Benchmark for BaGa2Ge2O8 (C2/c)

Volume
- calculated, r2SCAN+rVV10: 15.59 Å³/atom
- calculated, r2SCAN: 15.81 Å³/atom
- measured: 15.65 Å³/atom (diffraction)